Calculated properties

1. In2O3 in P-4m2, on the lattice of Gd2O3: HSEsol calculated band gap 0.0 eV; vs lab value: In2O3 (Ia-3): optical gap 3.75 eV (undoped)
2. InGaAl5As7 in Cm, +2% uniaxial strain along [010]: PBE0@PBE calculated band gap 2.3 eV
3. SnSi5C6 in R3: revTPSS calculated band gap 2.2 eV
4. ScGe2SbTe5 in P3m1: DFT (LDA) calculated band gap 0.3 eV
5. ordered Ge0.25Si0.75O2 in P3: HSE06@PBE calculated band gap 6.6 eV
6. GaScO3 in R32: TPSS calculated band gap 4.1 eV
7. AgCs2SbBr6 double perovskite, (001) in-plane biaxial strain of -3%, no out-of-plane cell relaxation: AM05 calculated band gap 0.5 eV; vs lab value: unstrained AgCs2SbBr6 (double perovskite, Fm-3m): band gap 1.64 eV (indirect)
8. ZnPbSSe in P3m1, lattice parameters set to PbCdSSe values: HSE06@PBE calculated band gap 1.6 eV
9. InAs, ε_biax = -3% in the (001) plane: SCAN calculated band gap 0.0 eV; vs lab value: unstrained InAs (F-43m): band gap 0.35 eV (bulk)
10. paraelectric TaLiO3, under 12 GPa pressure: HSE06@PBE calculated band gap 5.3 eV; vs lab value: TaLiO3 (R3c) at ambient pressure: band gap 4.8 eV
11. NaCuSe in P4/nmm, +1% uniaxial strain along [110]: DFT-HSE06 calculated band gap 1.3 eV
12. Pt2MoSi3 in Pmc21, ε_biax = +2% in the (001) plane: r²SCAN+rVV10 calculated band gap 0.0 eV
13. YSc2InN4 in R-3m: DFT-r2SCAN calculated band gap 1.1 eV
14. CuYOS in Pmm2, under 15 GPa pressure: DFT-PBEsol calculated band gap 0.0 eV
15. GeBi2Te4, atomically thin sheet, +3% in-plane biaxial strain: DFT-PBE (remark: doubtful: the gap is so narrow that the bands may be crossed or inverted) calculated band gap 0.0 eV
16. InScY6N8 in C2/m: PBEsol0 calculated band gap 2.0 eV
17. InAlPAs in P-4m2, on the lattice of InGaPAs: WC calculated band gap 0.8 eV
18. NiFeTiO5 in Amm2: DFT-HSE06 calculated band gap 0.0 eV
19. NaAsF6 in R-3: PBE0@PBE calculated band gap 8.5 eV
20. CuKO in F-43m: DFT-r2SCAN calculated band gap 0.0 eV
21. cuprite Cu2O, +1.5% strain along the [001] axis, no transverse cell relaxation: HSEsol calculated band gap 1.9 eV; vs lab value: unstrained Cu2O (cubic, Pn-3m): band gap 2.17 eV (298 K)
22. TaScBa2O6 in Pmm2: RPBE calculated band gap 1.3 eV; vs lab value: TaScBa2O6 (Fm-3m): band gap 4.66 eV (powder, diffuse reflectance)
23. Zn2SeTe in R3m, -3% biaxial strain in the (0001) plane, other dimensions held: DFT-PBE calculated band gap 0.5 eV; vs lab value: unstrained ZnSe0.5Te0.5 (alloy, F-43m): band gap 2.3 eV
24. olivine CdLiPO4: PBE0@PBE calculated band gap 5.9 eV